DFT results

PBE gives the (001) surface of LiInO2 (I41/amd) (7.1 Å film) an electron affinity of 4.40 eV.

r2SCAN gives a (010)-oriented surface of WMoSi₄ (tungsten molybdenum silicide) (P2₁/m, No. 11) (6.8 Å film) (remark: doubtful: it includes the strain energy of another functional's geometry) a surface energy of 2.33 J/m².

WC predicts that intermetallic Fe₃Co₂Pt (P2/m, No. 10) has a density of states within about 0.4 eV of the Fermi level of 0.879 states/eV per atom, a spin polarisation near the Fermi level of -58.20 % and a largest spin moment on one atom of 2.807 μB.

rSCAN gives a (100) film of ZrTiO4 (about 8 Å thick, with Se for the outermost O) an electron affinity of 4.60 eV.

PBE predicts that the dhcp aluminum (101̄0) surface (12.4 Å film) has a work function of 4.06 eV. Experiment gives Al (phase not stated) a work function of 4.28 eV (electrode, literature value used for barrier calculation).

PBEsol predicts that neutral interstitial C (Cᵢ) in tungsten semicarbide (Pbcn, No. 60) (24-atom cell) has a largest shift of a host atom of 0.148 Å.

HSE06@PBE gives the AlGaAsSb (010) surface (Cm, No. 8) (4.2 Å film) an electron affinity of 3.45 eV.

LDA predicts that the (311) surface of Ni (Fm-3m) (9.5 Å film) has a work function of 5.06 eV. Measurements on Ni (Fm-3m) find a work function of 5.35 eV.

PBEsol predicts that the neutral Al vacancy (VAl) in intermetallic MnNiAl₂ (P4/mmm, No. 123) (32-atom cell) has a density of states within about 0.4 eV of the Fermi level of 0.608 states/eV per atom, a spin polarisation near the Fermi level of -31.90 %, a net spin moment of the cell of 9.861 μB and a largest spin moment on one atom of 2.035 μB.

PBE+D3 predicts that Sb substituting for Ge (SbGe) in GeCu₂O₄ (Fddd, No. 70) (1 in 4) has a density of states within about 0.4 eV of the Fermi level of 0.479 states/eV per atom.

vdW-DF-cx gives the (111) surface of vacancy-ordered double perovskite Cs2SnBr6 (Fm-3m) (18.7 Å film) an electron affinity of 4.61 eV.

PBEsol gives half-Heusler NiDySb a volume of 20.5 Å³ per atom. Measurements on it find a volume of 20.92 Å³/atom (diffraction).

RPBE predicts that a (110)-oriented surface of NaAgO (sodium silver oxide) (F4̄3m, No. 216) (5.9 Å film) has an electron affinity of 3.15 eV.

PBEsol gives Cd substituting for Au (CdAu) (next to 5 In and 3 Sb) in Au₂In₃Sb (gold indium antimonide) (R3m, No. 160) (1 in 8) a lattice constant a of 4.652 Å, a lattice constant c of 23.32 Å, a mean distance from the doped site to its 8 nearest neighbours of 2.962 Å and a change in volume per atom of 1.544 %.

HSE06@PBE gives a (010)-oriented surface of scotlandite (lead(II) sulfite) (10.8 Å film) an ionization energy of 6.88 eV.

LDA gives Nb₃VO₈ (niobium vanadium oxide) (C222, No. 21) a formation energy of -2.90 eV per atom.

PET-OMat-S (machine-learned potential) predicts that Sn₂Pb₄S₄TeSe (Amm2, No. 38) has a formation energy of -0.45 eV per atom.

PET-OMat-S (machine-learned potential) gives the (001) surface of Co (Fm-3m) (7.0 Å film) a surface energy of 2.61 J/m². Experiment gives Co (Fm-3m) a mean surface energy of 2.282 J/m² (high temperature, near melting point).

MACE-MPA-0 (machine-learned potential) gives a (010)-oriented surface of GaAlAs₂ (gallium aluminum arsenide) (Cm, No. 8) (4.0 Å film) a surface energy of 0.56 J/m².

LDA predicts that a sheet of Bi2InSbTe6 (Cm) (2 layers) has a calculated band gap of 0.36 eV.

PBEsol predicts that a neutral Te-on-Cd antisite (TeCd) (next to 3 S and 1 Te) in ZnCd₂STe₂ (P3m1, No. 156) (24-atom cell) has a mean outward shift of the defect site's first shell of neighbours of 0.130 Å and a largest shift of a host atom of 0.180 Å.

HSEsol predicts that a two-dimensional (2D) nanosheet of epsilon-molybdic oxide (2 layers) has a calculated band gap of 2.90 eV. Measurements on bulk MoO3 (Pnma) find a band gap of 2.9 eV (crystalline).

LAK gives WHfS2Se2 (P3m1) a density of states within about 0.4 eV of the Fermi level of 0.139 states/eV per atom.

r2SCAN predicts that the Cu3Ti-type SnCu₃ (100) surface (6.4 Å film) (remark: doubtful: it includes the strain energy of another functional's geometry) has a surface energy of 1.00 J/m².